| Crystal | Symmetry | Case | Method | Remark | Ionization energy [eV] | experimental value |
|---|---|---|---|---|---|---|
| zinc-blende cadmium telluride (110) surface | - | t_film = 18.4 Å | PBEsol+D3 | - | 5.30 | ionisation energy 5.8 eV ((110) face) |
| tetragonal lanthanum oxyiodide | P4/nmm | nanosheet, layer count 2 | r2SCAN+D3(BJ) | - | 6.82 | - |
| rhombohedral chromium(III) chloride | - | nanosheet, 1-layer-thick film | DFT-LDA | - | 6.65 | - |
| trigonal cadmium tin phosphide (112̄0) surface | P3m1 | t_film = 4.2 Å | GGA-PBEsol | - | 5.57 | - |
| monoclinic yttrium niobate (001) surface | P2/c | t_film = 5.3 Å | PBE0@PBE | - | 8.84 | - |
| galena (lead sulfide) | Fm3̄m | (110) facet, t_film = 10.6 Å | LAK | - | 4.53 | PbS (Fm-3m): ionisation energy 5 eV (photoemission threshold) |
| orthorhombic Hf2 O8 Ti1 Zr1 (010) surface | Cmm2 | t_film = 10.2 Å | GGA-PBE | - | 6.83 | - |
| trigonal Hg1 O2 Zn1 (112̄0) surface | P3m1 | t_film = 6.8 Å | GGA-PBEsol | - | 6.25 | - |
| monoclinic In4 S2 Se1 Te1 | Pm | nanosheet, layer count 2 | DFT-LDA | doubtful | 5.45 | - |
| CdCl2 | R-3m | sheet, 2 layers | DFT-LDA | - | 7.91 | - |
| monoclinic zirconia (010) surface | - | t_film = 7.8 Å | r2SCAN+rVV10 | - | 3.84 | - |
| trigonal Hf1 Pt2 S6 | P3̄1m | nanosheet, 1-layer-thick film | SCAN | - | 6.48 | - |
| trigonal Ga1 In2 P2 Sb1 (112̄0) surface | P3m1 | t_film = 8.5 Å | HSE06 hybrid DFT | - | 5.23 | - |
| ScGaN2 | R-3m | (11-20) surface, 4.7 Å film | DFT-LDA | - | 4.17 | - |
| karrooite (magnesium dititanate) | - | (001) facet, t_film = 4.9 Å | GGA-PBE | - | 5.95 | - |
| In2O3 | Pbcn | (010) surface, 11.0 Å film | r2SCAN meta-GGA | - | 6.59 | In2O3 (Ia-3): ionisation energy 8.15 eV |